When Cd3In (space group Pm-3m) is calculated with r2SCAN+SOC, the density of states within about 0.2 eV of the Fermi level is 0.315 states/eV per atom and the mean Fermi velocity is 14.17 10⁵ m/s.
When HfCuNiAl (space group F-43m) is calculated with MS-PBEl, the density of states within about 0.2 eV of the Fermi level is 0.431 states/eV per atom and the mean Fermi velocity is 4.319 10⁵ m/s.
We ran LDA on ScRu2P2 (space group I4/mmm) and found that its density of states within about 0.2 eV of the Fermi level is 0.403 states/eV per atom.
We ran AM05 on L12 Fe$_3$Pt (space group Pm-3m) and found that its density of states within about 0.2 eV of the Fermi level is 1.163 states/eV per atom, its mean Fermi velocity is 3.156 10⁵ m/s, its spin polarisation near the Fermi level is -36.83 % and its largest spin moment on one atom is 2.575 μB. Experiment gives it an ordered moment of 2.7 μB (for Fe).
When ZrTaSeTe$_3$ (space group P3m1) (-0.5% biaxial strain in the (0001) plane) is calculated with r2SCAN+D3(BJ), the density of states within about 0.2 eV of the Fermi level is 0.480 states/eV per atom, the energy relative to the unstrained cell is 0.470 meV/atom and the mean in-plane stress, positive in tension is -0.585 GPa.
We ran AM05 on MnGa (space group P2$_1$3) (on the lattice of MnSi) and found that its density of states within about 0.2 eV of the Fermi level is 0.854 states/eV per atom, its spin polarisation near the Fermi level is -8.11 % and its largest spin moment on one atom is 1.761 μB.
When TaAuCuZn (space group F-43m) (on the lattice of HfAuCuZn) is calculated with r2SCAN, the density of states within about 0.2 eV of the Fermi level is 0.434 states/eV per atom, the mean Fermi velocity is 4.764 10⁵ m/s, the Drude plasma energy (mean over directions) is 4.553 eV and the resistivity times mean free path, ρλ (mean over directions) is 13.11 10⁻¹⁶ Ω m².
We ran PBEsol on CaAl (space group P6$_3$/mmc) (remark: doubtful) and found that its density of states within about 0.2 eV of the Fermi level is 0.639 states/eV per atom.
We ran N12 on ordered Ti$_{0.5}$Zr$_{0.5}$MoSi (space group I4mm) and found that its density of states within about 0.2 eV of the Fermi level is 0.578 states/eV per atom.
We ran MS-PBEl on CoPt (space group P4/nmm) and found that its density of states within about 0.2 eV of the Fermi level is 0.907 states/eV per atom, its mean Fermi velocity is 4.029 10⁵ m/s, its spin polarisation near the Fermi level is -60.62 % and its largest spin moment on one atom is 1.988 μB. Experiment gives CoPt (CuAuI type, P4/mmm) an ordered moment of 1.6 μB (for Co, ordered).
When B19 TiAu (-2% biaxial strain in the (100) plane) is calculated with PBEsol, the density of states within about 0.2 eV of the Fermi level is 0.997 states/eV per atom, the mean Fermi velocity is 3.206 10⁵ m/s, the spin polarisation near the Fermi level is 11.51 %, the largest spin moment on one atom is 0.315 μB, the energy relative to the unstrained cell is 12.02 meV/atom and the mean in-plane stress, positive in tension is -6.156 GPa. Experiment gives unstrained TiAu (orthorhombic Pmma) an ordered moment of 0.15 μB (for Ti, neutron diffraction).
We ran HSEsol on TaOsP (space group P-62m) and found that its density of states within about 0.2 eV of the Fermi level is 0.559 states/eV per atom.